Simulation summary

formula; symmetry; experiment; method; remark; result
M-fergusonite ErNbO₄; -; -; GW (G0W0@r²SCAN); 4f levels left out; calculated energy band gap 5.76 eV
cubic TiRhP; F4̄3m; -; r²SCAN; -; "crystallographic density D_x 6.44 g/cm3; formation energy with respect to competing phases 147 meV/atom; cohesive energy E_c 5.60 eV per atom"
monoclinic SrAu₂ThO₄; C2/m; -; HSE; -; E_f -2.20 eV per atom
hexagonal RhSb; P6₃/mmc; -; r²SCAN; -; net magnetic moment μ 0.00 μ_B/atom
tetragonal SmFeN₂; P4/mmm; -; r²SCAN; 4f moments left out; "maximum local magnetic moment 2.26 Bohr magnetons; saturation magnetic polarisation J_s 0.00 T; magnitude of the spin polarization at the Fermi level 0.0 %; energy advantage of parallel spin alignment over the best alternative arrangement -183 meV per magnetic atom"
SrAl2ThO6; I4/mmm; -; r²SCAN; -; "crystallographic density D_x 7.23 g/cm3; cohesive energy E_c 6.75 eV per atom"
chalcopyrite MgSiP2; I-42d; electronic permittivity = 7.423 (single crystal, in the basal plane, ellipsometry); r²SCAN; -; ε_elec from r2SCAN 7.72
trigonal Li₂HgSe₂; P3m1; -; r²SCAN+rVV10; -; calculated minimum direct energy gap 0.85 eV
tetragonal Co₃Ni; P4/mmm; -; r²SCAN; -; "crystallographic density D_x 9.01 g/cm3; formation energy with respect to competing phases 67 meV/atom; cohesive energy E_c 4.66 eV per atom; DOS at E_F 0.90 per eV per atom"
rhombohedral GaCrS₂; R3m; -; r²SCAN+rVV10; -; E_f -0.68 eV per atom
orthorhombic KTaSe₃; Pna2₁; -; HSE; -; calculated minimum direct energy gap 0.18 eV
orthorhombic Ba₂OI₂; Ibam; -; GGA-PBE; -; calculated minimum direct energy gap 3.33 eV
tetragonal LaAgBiSb; P4/nmm; -; r²SCAN; -; K_0 60 GPa
tetragonal Rb₃Pd₄F₁₂; P4/mmm; -; r²SCAN; -; calculated energy band gap 0.00 eV
Sr2SbI; P63/mmc; -; DD-r²SCANH with spin-orbit coupling; -; calculated energy band gap 2.12 eV
orthorhombic ZrP₂O₇; Pnnm; ZrP2O7 (Pbca): volume = 14.01 Å³/atom (diffraction); r²SCAN; -; mean atomic volume 15.7 Å³ per atom